Ca2Ir3Si in R-3m; MACE-MPA-0 (machine-learned potential) (remark: without LO-TO splitting); highest zone-center phonon: 246 cm-1
CoAu2Pd in P4/mmm; EAM (force field) (remark: without LO-TO splitting); highest zone-center phonon: 208 cm-1
Ag8Sn in I4/mmm; PET-OMAD-S (machine-learned potential) (remark: without LO-TO splitting); highest zone-center phonon: 151 cm-1
HfPd2In in P4/mmm; r2SCAN (remark: without LO-TO splitting); highest zone-center phonon: 163 cm-1
rock-salt ScN in Fm-3m, +1% biaxial strain in the (001) plane, other dimensions held; r2SCAN (remark: without LO-TO splitting); highest zone-center phonon: 309 cm-1 [experiment: ScN (Fm-3m): highest zone-centre phonon 340.7 cm⁻¹ (film, spectroscopic ellipsometry)]
Nb2Ti3V4 in P-3m1; PBEsol (remark: without LO-TO splitting); highest zone-center phonon: 266 cm-1
ordered MoS0.5Se1.5 in P3m1, +3% equibiaxial strain in (0001); r2SCAN+D3(BJ) (remark: without LO-TO splitting); highest zone-center phonon: 424 cm-1
TiWPt2Al4 in Pmm2; PET-MAD-S 1.6 (machine-learned potential) (remark: without LO-TO splitting); highest zone-center phonon: 387 cm-1
C52H32N6 in P-1, at 1 GPa; r2SCAN+D3(BJ) (remark: doubtful: the cell isn't fully relaxed; without LO-TO splitting); highest zone-center phonon: 3253 cm-1
MnW3Co8 in P-4m2; PBEsol (remark: without LO-TO splitting); highest zone-center phonon: 428 cm-1
36H-silicon carbide; r2SCAN (remark: without LO-TO splitting); highest zone-center phonon: 972 cm-1 [experiment: SiC (3-layer polytype, F-43m): highest zone-centre phonon 795 cm⁻¹ (Raman)]
Ga6AlN3As4 in R3m; PET-OMat-S (machine-learned potential) (remark: without LO-TO splitting); highest zone-center phonon: 665 cm-1
MoMnGaC in P-3m1; HSE06 (remark: doubtful; without LO-TO splitting); highest zone-center phonon: 666 cm-1
GaAl4As5 in I-4m2; PBEsol (remark: without LO-TO splitting); highest zone-center phonon: 386 cm-1
Nb2Co2Al in Immm; SevenNet-0 (machine-learned potential) (remark: without LO-TO splitting); highest zone-center phonon: 352 cm-1
Cd2Zn5Se7 in R3m; Stillinger-Weber (force field) (remark: without LO-TO splitting); highest zone-center phonon: 328 cm-1
HgSn4S2Te3 in I4/mmm; PET-OMat-S (machine-learned potential) (remark: without LO-TO splitting); highest zone-center phonon: 217 cm-1
TaSi3C4 in Amm2; GFN1-xTB (tight binding) (remark: without LO-TO splitting); highest zone-center phonon: 753 cm-1
BiNbO4 (bismuth niobate) in I4_1/amd; PBEsol (remark: without LO-TO splitting); highest zone-center phonon: 866 cm-1 [experiment: BiNbO4 (Pnna): highest zone-centre phonon 894 cm⁻¹ (powder, Raman scattering at room temperature)]
Ta2MnFeIr2Al2 in P-4m2; r2SCAN (remark: without LO-TO splitting); highest zone-center phonon: 348 cm-1
Ag3LaZr2 in P4/mmm; PBEsol (remark: without LO-TO splitting); highest zone-center phonon: 159 cm-1
CoGeO3 (cobalt metagermanate) in R32; PBEsol (remark: without LO-TO splitting); highest zone-center phonon: 643 cm-1
GaAl2P3 in P3m1, -1.6% [0001] uniaxial strain; PBEsol (remark: without LO-TO splitting); highest zone-center phonon: 450 cm-1
TaS2 (tantalum disulfide), 2D sheet; SevenNet-0 (machine-learned potential) (remark: without LO-TO splitting); highest zone-center phonon: 348 cm-1
CsH (cesium hydride) in Pm-3m, +1% equibiaxial strain in (111); PBEsol (remark: without LO-TO splitting); highest zone-center phonon: 382 cm-1
RuNi3SiGe in P-6m2; PET-OMat-S (machine-learned potential) (remark: without LO-TO splitting); highest zone-center phonon: 319 cm-1
Fr3HF2 in P-3m1; PET-MAD-S 1.6+D3(BJ) (machine-learned potential) (remark: without LO-TO splitting); highest zone-center phonon: 528 cm-1
Zr3As4 in I-43d; SevenNet-l3i5 (machine-learned potential) (remark: without LO-TO splitting); highest zone-center phonon: 228 cm-1
Y2TaNbSn2 in P-4m2; HSE03 (remark: without LO-TO splitting); highest zone-center phonon: 211 cm-1
YCrNi6 in P4/mmm; LDA (remark: without LO-TO splitting); highest zone-center phonon: 297 cm-1
Mg3Pd4Al in I4/mmm; PET-MAD-S 1.6 (machine-learned potential) (remark: without LO-TO splitting); highest zone-center phonon: 316 cm-1
LiBrF6 in R-3m; SevenNet-l3i5 (machine-learned potential) (remark: without LO-TO splitting); highest zone-center phonon: 516 cm-1